Formula  Space group  Case  experiment  Theory  Remark  Result
BaPd2Sn2 (100) surface  P4/nmm  9.5-Å-thick slab  -  GGA-PBEsol  -  surface energy γ 0.84 J m⁻²
Fe2Pt3 (010) surface  Fdd2  12.9-Å-thick slab  -  BLYP  -  calculated bandgap 0.00 eV
Au2Ga2Y  Cmme  -  -  BEEF-vdW  -  near-Fermi-level density of states (DOS, window half-width ≈ 0.4 eV) 0.444 states/eV per atom
Ba4Au5Ge3  Cm  neutral Ge vacancy (next to 3 Au and 1 Ge), 36-atom cell, from the pure elements  -  r²SCAN  -  formation energy 1.29 eV
Sn2SrTe3 (110) surface  Pmc2_1  8.0-Å-thick slab  -  HSE  -  calculated minimum direct band gap 1.392 eV
CoGa4Ir2  R-3m  neutral antisite Co on the Ga sublattice (13-fold site), supercell of 28 atoms  -  GGA-PBEsol  -  near-Fermi-level density of states (DOS, window half-width ≈ 0.4 eV) 0.668 states/eV per atom; DOS spin polarization near E_F -24.71 %; cell spin magnetic moment 3.451 Bohr magnetons; largest atomic spin magnetic moment 1.562 Bohr magnetons
B2CPt2Th  I4/mmm  -  band gap 0 eV (a metal, no gap)  HSE  -  calculated bandgap 0.00 eV
C5Zr6 (110) surface  C2/m  9.5-Å-thick slab  -  r²SCAN  -  nearest-neighbor distance averaged over all atoms 2.199 Å; height difference between the highest and lowest nuclei in the film 8.484 Å; shortest interatomic contact 2.116 Å
BiGa2Sr5  Fmmm  Al dopant on a Ga site, site fraction 1/8  -  r²SCAN  -  near-Fermi-level density of states (DOS, window half-width ≈ 0.4 eV) 0.801 states/eV per atom
CdTe6Zn5  R3  neutral Te vacancy (site 1 of 4), supercell of 24 atoms  -  HSE  -  average nearest-neighbor outward relaxation at the defect site -0.103 Å; largest displacement magnitude among host-lattice atoms 1.333 Å
AlGaSe3  Cmc2_1  nanosheet, 1-layer  -  DFT-LDA  -  E_vac − E_CBM 4.32 eV
ordered MoS0.5Te1.5  P-6m2  neutral S self-interstitial, supercell of 48 atoms  -  r2SCAN+rVV10  doubtful  cell spin magnetic moment 0.197 Bohr magnetons; largest atomic spin magnetic moment 0.078 Bohr magnetons